DFT results

formula, space group, system, method, remark, result, lab value
TiNiGe, Pnma, "(001) surface, 14.1 Å film", vdW-DF-C09, -, calculated band gap E_g 0.00 eV, -
α-Si3N4, -, -, hybrid DFT (HSE06), -, calculated largest E_g near the Fermi energy 6.099 eV; calculated HOMO-LUMO gap 6.099 eV, "optical gap = 5.6 eV (powder, diffuse reflectance edge)"
BaSr, Pm-3m, -, PET-OMAD-S (machine-learned potential), -, arithmetic mean of the Voigt and Reuss shear moduli 5.44 GPa; isotropic Young's modulus in the Voigt–Reuss–Hill (VRH) scheme 13.79 GPa; alloy formation energy referenced to the Im-3m phases of strontium and barium 1.354 meV per atom; ν_VRH 0.269, -
ordered Ge0.25Sn0.5Si0.25O2, #47, -, PW91, doubtful: it includes the strain energy of another functional's geometry, ΔE_f -1.80 eV per atom, -